trigonal AlBN₂ (space group No. 156), -3% isotropic strain within the (0001) plane by PBEsol -> strain normal to the (0001) plane 1.037 %
trigonal VMoTe₂Se₂ (space group No. 156), +1.5% isotropic strain within the (0001) plane by PBEsol -> density of states within about 0.2 eV of the Fermi level 0.294 states/eV per atom, spin polarisation near the Fermi level -42.07 %, largest spin moment on one atom 0.711 μB
tetragonal GaInP₂ (space group No. 115), using the InGaAs₂ cell parameters by PBE -> mean distance to the nearest neighbour 2.555 Å, mean distance from the P site to its 4 nearest neighbours 2.588 Å
cubic GeTiO₃ by LDA -> formation energy -2.36 eV/atom
orthorhombic Ti₃ZrO₈ (space group No. 21), uniaxial strain ∥ [001]: +2%, transverse dimensions constant by PBE -> mean distance to the nearest neighbour 1.974 Å, shortest distance from O to its first shell of neighbours 1.944 Å, longest distance from O to its first shell of neighbours 2.128 Å
hexagonal RbC₈ (space group No. 191), uniaxial strain ∥ [0001]: +2%, transverse dimensions constant by LDA -> density of states within about 0.2 eV of the Fermi level 0.237 states/eV per atom, energy relative to the unstrained cell 0.577 meV/atom, uniaxial stress, positive in tension 0.913 GPa
Mn5O8 (space group C2/m), -1.2% uniaxial strain along [010] by PBEsol -> largest spin moment on one atom 3.904 μB [observed: unstrained Mn5O8 (C2/m): ordered moment 2.4 μB (for Mn, 9 K, neutron powder diffraction)]
orthorhombic SnPbSTe (space group No. 25) by PET-OMAD-S (machine-learned potential) (remark: without LO-TO splitting) -> highest zone-center phonon 143 cm-1